crystal & symmetry & theory & remark & result & lab value \\
\hline
La2NbN3 & C2/c & r2SCAN & - & N_5d(E_F) of La in states/(eV·La atom) 0.26; N_4f(E_F) of La in states/(eV·La atom) 0.053; N_4d(E_F) of Nb in states/(eV·Nb atom) 0.29; N_2p(E_F) of N in states/(eV·N atom) 0.052 & - \\
Ca3Au3Al8 & C2/m & r2SCAN & - & bulk modulus B_0 80 GPa & - \\
CsTlRhF6 & P312 & r2SCAN & - & n-type DOS effective mass 13 m_0; effective conduction band density of states (300 K) 1.1e+21 cm⁻³; separation between the lowest conduction band and the next one of the same spin 2.39 eV; effective mass of holes 28 m_0; m*_DOS,h 23 m_0; VB effective density of states at 300 K 2.8e+21 cm⁻³ & - \\
Bi2ZnFeO6 & R3 & r²SCAN+U & - & m_e* (∥ ab) 3.8 m_0; electron m* (∥ c) 5.9 m_0 & - \\
Ti5MnSn3 & P63/mcm & r2SCAN & - & enthalpy of formation -0.3 eV per atom & - \\
Na2Mn2PaTe6 & C2/m & r²SCAN+rVV10 & - & density of states at the Fermi level with spin-orbit coupling 0.18 per eV per atom & - \\
La3Pt8Sb & R3m & r2SCAN & - & ⟨q_Bader⟩(La) 1.63 e; ⟨q_Bader⟩(Pt) -0.63 e; ⟨q_Bader⟩(Sb) 0.18 e & - \\
YAlSe3 & Ama2 & r²SCAN with spin–orbit coupling & - & valence-band spin splitting 0.00 meV; valence-band spin-splitting coefficient α 0.05 eV Å; CB spin splitting 0.00 meV; k-linear conduction-band spin-splitting coefficient 0.07 eV Å & - \\
CsSrYCl6 & P312 & r²SCAN+rVV10 & - & abs(C_Q) for Cl 6.17 MHz; frequency of the uppermost Cl NQR line 3.26 MHz & - \\
Y2Pd3CuGa4 & P-4m2 & r2SCAN & - & worst-axis ρ_0λ 16.4 ×10⁻¹⁶ Ω m² & - \\
Fe2(HPO3)F2 & Pnma & r²SCAN+U & - & energy above hull (E_hull) 0.0 meV/atom; theoretical density 3.76 g/cc & - \\
Zr2InSb3 & P-4m2 & r2SCAN & - & unscreened intraband plasma energy 3.72 eV; minimum Drude plasma frequency over polarization directions 1.88 eV; first (lowest) plasmon energy 16.02 eV; opaque-surface solar absorptance α_sol 50 %; T_vis of a 10 nm film 24 %; spectral width of the indefinite-permittivity range 0.00 eV & - \\
MnPd4Al5 & P4/mmm & r2SCAN & - & largest local spin moment inside an integration sphere 3.33 μ_B & - \\
Hf2Pd3Hg & P4mm & r2SCAN & - & mean atomic volume 18 A^3/atom & - \\
Sr3ZnSn2 & Pnma & r2SCAN & - & theoretical energy gap including spin-orbit interaction 0.00 eV & - \\
NaAuGe & Imm2 & r2SCAN & - & Ge–Ge nearest-neighbor distance 2.55 Å; minimum gold–germanium bond distance d_min 2.58 Å; minimum sodium–gold bond distance d_min 3.01 Å; minimum sodium–germanium bond distance d_min 3.08 Å & - \\
PrCo5P3 & Pnma & r2SCAN & - & enthalpy of formation -0.7 eV per atom & - \\
Ba2HOBr & Cmme & r²SCAN+rVV10 & - & ⟨q_Bader⟩(Ba) 1.47 e; ⟨q_Bader⟩(O) -1.40 e; ⟨q_Bader⟩(H) -0.70 e; ⟨q_Bader⟩(Br) -0.83 e & - \\
Co11Ni4 & P42/mnm & r2SCAN & - & saturation magnetization 1.65 T; Fermi-level spin polarization -70 % & - \\
Ta3V7Si6 & P-62m & r2SCAN & - & ⟨q_Bader⟩(Ta) 0.75 e; ⟨q_Bader⟩(V) 0.84 e; ⟨q_Bader⟩(Si) -1.36 e & - \\
CdThBr6 & R-3 & HSE06 & - & theoretical band gap 4.1 eV & - \\
K2HgSnI4 & C2/m & r²SCAN+rVV10 shifted to the HSE06 gap & - & theoretical blueshift of the absorption onset from the bandgap 0.29 eV; direct absorption onset at α = 10 μm⁻¹ 3.52 eV; direct contribution to the absorption coefficient at 589 nm 0.00 per μm; ideal solar cell efficiency η (thickness L = 0.5 μm, direct absorption) 5.8 % & - \\
Mn2CrSe4 & P-1 & r2SCAN & - & elastic tensor component C44 45.0 GPa; elastic tensor component C55 35.4 GPa; elastic tensor component C66 30.1 GPa; elastic tensor component C14 3.7 GPa; elastic tensor component C15 14.1 GPa; elastic tensor component C16 -10.0 GPa & - \\
Sr2Mg17 & P63/mmc & r2SCAN & - & elastic tensor component C11 68.4 GPa; elastic tensor component C12 20.2 GPa; elastic tensor component C13 13.1 GPa; elastic tensor component C33 77.0 GPa; elastic tensor component C44 20.0 GPa & - \\
MnRuRhSb & F-43m & r2SCAN & - & wavelength at the reflectance minimum 410 nm; reflectance R(λ_dip) 43 % & - \\
Fe2CoGa & P4/mmm & r2SCAN & - & mean atomic volume 12 A^3/atom & Fe2CoGa (Fm-3m): volume = 11.99 Å³/atom (diffraction) \\
YSbF8 & P21/m & HSE06 & - & theoretical smallest direct gap 6.17 eV; theoretical energy gap including spin-orbit interaction 6.18 eV; theoretical lowest direct bandgap including spin-orbit interaction 6.18 eV & - \\
KLaSiTe4 & P21 & r²SCAN with spin–orbit coupling & - & valence-band spin splitting 31 meV; valence-band spin-splitting coefficient α 0.43 eV Å; CB spin splitting 7 meV; k-linear conduction-band spin-splitting coefficient 0.11 eV Å & - \\
LiDyRhSb & F-43m & r2SCAN & 4f levels left out & energy above hull (E_hull) 25 meV/atom; theoretical density 9.10 g/cc; formation enthalpy with spin-orbit coupling -0.942 eV per atom & - \\
RbInH2 & Cmcm & HSE06 & - & theoretical band gap 1.5 eV & - \\
Ba8ZnN2 & C2/m & r²SCAN+rVV10 & - & minimum barium–nitrogen bond distance d_min 2.45 Å; minimum barium–zinc bond distance d_min 3.34 Å & - \\
Y2Cu3Ga6 & P-62m & r2SCAN & - & unscreened intraband plasma energy 4.12 eV; minimum Drude plasma frequency over polarization directions 3.38 eV; first (lowest) plasmon energy 14.20 eV; opaque-surface solar absorptance α_sol 41 %; T_vis of a 10 nm film 23 %; spectral width of the indefinite-permittivity range 0.00 eV & - \\